Formula; Space group; Case; Method; Remark; Result; experimental value
orthorhombic BaSeBr; Immm, #71; -; SevenNet-0 (machine-learned potential); without LO-TO splitting; ω_max(Γ) 269 1/cm; -
orthorhombic HfSi3CGe3; Pmm2, #25; -; r²SCAN; -; E_f 0.07 eV per atom; -
hexagonal CaRhP; P6_3/mmc, #194; on the lattice of CaAuP; r²SCAN; -; magnetic moment 0.00 μB per atom; -
RhNiCu2; Fm-3m; -; r2SCAN+SOC; -; magnetic moment 0.34 μB per atom; -
trigonal ZrVBr6; P-31m, #162; at 3 GPa; PBEsol+SOC; -; "maximum local spin moment 2.313 Bohr magnetons; largest absolute orbital contribution to an atom's magnetic moment 0.003 Bohr magnetons"; -
Zr3SnO8; I-42m; -; LDA; doubtful: it includes the strain energy of another functional's geometry; mixing energy relative to ZrO2 and SnO2 in the P42/nmc structure -7.862 meV per atom; -
cubic Ti2PdAg; Fm-3m, #225; -; BEEF-vdW; -; "electronic density of states near the Fermi level (within about 0.2 eV) 1.365 states/eV per atom; mean Fermi velocity ⟨v_F⟩ 2.261 10⁵ m/s; near-E_F spin polarization 32.05 %; maximum local spin moment 0.718 Bohr magnetons"; -
triclinic CaTlSbBr3Cl3; P1, #1; -; MVS; doubtful; average electron effective mass 1.18 m_e; -
cubic CaCdAgIn; F-43m, #216; -; MS1; -; "electronic density of states near the Fermi level (within about 0.2 eV) 0.312 states/eV per atom; mean Fermi velocity ⟨v_F⟩ 9.553 10⁵ m/s"; -
tetragonal ordered Mg0.2Zn0.8Te; I-4m2, #119; -; LDA; -; hole effective mass (harmonic mean over directions) 0.223 m_e; -
BaMgPd2Ag2; P-3m1; -; LDA; -; electronic density of states near the Fermi level (within about 0.2 eV) 0.414 states/eV per atom; -
CsAgAsCl6; C2; -0.5% uniaxial strain along [001]; GGA-PBEsol; doubtful: the average over energy may be far from the value at the Fermi level itself, and can even change the other way; electronic density of states near the Fermi level (within about 0.2 eV) 0.571 states/eV per atom; -
orthorhombic La2AlCd; Cmmm, #65; -; HSE; -; atomic volume 29.1 Å3/atom; -
cubic Hf3N4; I-43d; -; HSE; -; atomic volume 10.7 Å3/atom; volume 10.75 Å³/atom (diffraction)
Lu4S2TeSeH4; C2/m; -; SCAN; -; computed minimum direct energy gap 2.190 eV; -
orthorhombic Cu2CdHfSe2Te2; Fmm2, #42; +1% biaxial strain in the (001) plane; GGA-PBEsol; -; computed band gap 0.71 eV; -
WZ InP; -; -; GFN1-xTB (tight binding); without LO-TO splitting; ω_max(Γ) 336 1/cm; InP (zinc blende (B3), F-43m): highest zone-centre phonon 306.9 cm⁻¹ (confocal micro-Raman)
CaO; -; -; LDA; -; computed minimum direct energy gap 3.812 eV; smallest direct gap 6.88 eV (NaCl structure, 2 K, at X)
trigonal TaTiSiC3; P3m1, #156; -; PET-OMat-S (machine-learned potential); -; E_f -0.06 eV per atom; -
orthorhombic MnInSi; Pmmm, #47; -; GGA-PBEsol; -; atomic volume 16.6 Å3/atom; -
monoclinic Na2YBiTe3Se; Pm, #6; -2% biaxial strain in the (010) plane; HISS; -; computed minimum direct energy gap 2.431 eV; -
MoAu5; Cmmm; -; HSEsol; not the ground state; "electronic density of states near the Fermi level (within about 0.2 eV) 0.332 states/eV per atom; near-E_F spin polarization -5.15 %; maximum local spin moment 2.796 Bohr magnetons"; -
infinite-layer SrCuO2; P4/mmm; -; r2SCAN+D3(BJ); -; "electronic density of states near the Fermi level (within about 0.2 eV) 0.172 states/eV per atom; mean Fermi velocity ⟨v_F⟩ 6.940 10⁵ m/s"; -
tetragonal Ga4NPSbAs; I-4, #82; -; LDA; -; E_f -0.28 eV per atom; -
tetragonal Pt8Ag; I4/mmm, #139; -; r2SCAN+SOC; doubtful: it includes the strain energy of another functional's geometry; E_f 0.02 eV per atom; -
BiCuSeO; P4/nmm; +1.5% biaxial strain in the (001) plane, other dimensions held; HSE; -; computed minimum direct energy gap 1.147 eV; -
cubic BaInO3; Pm-3m, #221; -; SOGGA; -; electronic density of states near the Fermi level (within about 0.4 eV) 0.870 states/eV per atom; -
monoclinic WVGe2Si2; Cm, #8; -; r²SCAN; -; E_f -0.16 eV per atom; -
TiTaNb2Mo4; R-3m; -; PET-MAD-S 1.6 (machine-learned potential); -; bulk modulus 153 GPa; -
orthorhombic NbMoSi4C6; Pmm2, #25; -; r²SCAN; -; atomic volume 11.4 Å3/atom; -
tetragonal LiReO4; I-4, #82; -; MACE-MPA-0 (machine-learned potential); doubtful; bulk modulus 24 GPa; -
tetragonal ordered SrCdSi0.5Ge0.5; P4mm, #99; -; GGA-PBEsol; -; E_f -0.42 eV per atom; -